Compound	Symmetry	Case	Method	Remark	Volume [Å³ per atom]	experiment
PdPt4Ag4	I4/mmm	-	MACE-MPA-0 (machine-learned potential)	-	16.4	-
CsClF6	R-3m	-	SCAN+rVV10	-	16.6	-
cubic S₂Sn	No. 227	-	PBEsol	-	23.2	-
trigonal Al₃As₂Sb	No. 156	biaxially strained by -1% in the (0001) plane	PBEsol	-	24.6	-
rutile-type O₂W	-	-	PBEsol	-	11.0	O2W (P21/c): volume 11.09 Å³/atom (diffraction)
RbLi2Sb	Fm-3m	-	HSE12	-	25.1	-
orthorhombic AlSi₂Y₂	No. 71	biaxially strained by -0.5% in the (001) plane	PBEsol	-	19.7	unstrained AlSi2Y2 (Immm): volume 20.17 Å³/atom (diffraction)
monoclinic ordered InSe₀.₅S₀.₅	No. 10	-	rVV10	-	29.2	-
CsCl-type AlPd	-	biaxially strained by -1.2% in the (001) plane	r2SCAN	doubtful: the k-mesh, or the interpolation on it, may be too coarse	14.1	-
tetragonal AlMoN₂	No. 141	-	PET-OMat-S (machine-learned potential)	-	9.4	-
triclinic O₅SSbScZn₂	No. 1	-	MACE-MPA-0 (machine-learned potential)	-	12.8	-
trigonal Au₂MgPd₃	No. 164	-	PET-OMat-S (machine-learned potential)	-	16.4	-
Ta4CSb2P	P-3m1	-	OFR2	-	17.1	-
orthorhombic MoP	No. 62	-	r2SCAN	-	14.5	MoP (P-6m2): volume 14.35 Å³/atom (diffraction)
tetragonal Mo₃Nb₅	No. 123	at 1.5 GPa	r2SCAN	-	16.9	-
RhTeS2	C2/m	+2.4% biaxial strain in the (001) plane	N12	-	21.2	-
GaAlPSb	P2221	-	HSE06	-	24.5	-
rhombohedral Br₆INa	No. 148	-	r2SCAN-L	-	32.6	-
monoclinic AgO₃Se	No. 11	-	r2SCAN	-	12.5	-
SnGe5C2	R3m	-	optB88-vdW	-	19.9	-
cubic AlAuCuHf	No. 216	-	HSE06	-	16.5	-
TlHI2	I4/mcm	-	rVV10	-	33.2	-
trigonal Co₂P₂Zr	No. 164	uniaxial strain ∥ [112̄0]: +3%	vdW-DF3-opt2	-	14.0	-
rhombohedral Pb₃S₃SeZn	No. 160	-	r2SCAN	-	24.4	-